Calculated properties

compound & space group & system & method & result & experimental value \\
\hline
SrAsH & No. 160 & keeping the SrPH lattice & B3PW91 & computed smallest direct gap 2.767 eV & - \\
Ga2Al2P3Sb & R3m & - & PBE0 & computed smallest direct gap 1.218 eV & - \\
SrGaInS4 & P4/nbm & - & r2SCAN0 & computed smallest direct gap 4.845 eV & - \\
ScAlN$_{2}$ & No. 115 & - & SCAN & computed smallest direct gap 3.315 eV & - \\
wurtzite BP & No. 186 & +1.6% strain along [11$\bar{2}$0], no Poisson relaxation & GGA-PBEsol & computed smallest direct gap 2.502 eV & BP (F-43m): smallest direct gap = 4.25 eV (film, photo- and electroreflectance) \\
Cs$_{3}$AuI$_{2}$ & No. 139 & - & HSE & computed smallest direct gap 3.406 eV & - \\
HfNb2WO10 & P4mm & - & r2SCAN+rVV10 & computed smallest direct gap 2.014 eV & - \\
TiSnSe$_{4}$ & No. 164 & - & HSE06+D3(BJ) & computed smallest direct gap 0.847 eV; shear modulus (Hill average) 28.35 GPa; Young's modulus (Hill average) 70.13 GPa; elastic constant C11 132.2 GPa; elastic constant C12 31.06 GPa; elastic constant C13 16.49 GPa & - \\
Cd$_{2}$GeSiP$_{4}$ & No. 82 & - & HSE & computed smallest direct gap 2.088 eV; hole mass (harmonic mean over directions) 0.276 m_e & - \\
GaAl$_{3}$As$_{4}$ & No. 215 & - & revTPSS & computed smallest direct gap 1.420 eV & Ga0.25Al0.75As (alloy, F-43m): smallest direct gap = 2.42 eV (300 K, Schottky barrier photoresponse) \\
Al$_{6}$P$_{5}$As & No. 115 & keeping the Ga$_{6}$P$_{5}$As lattice & r²SCAN & computed smallest direct gap 1.820 eV & - \\
LiCd$_{2}$GaO$_{4}$ & No. 121 & keeping the LiZn$_{2}$GaO$_{4}$ lattice & BLYP & computed smallest direct gap 1.187 eV & - \\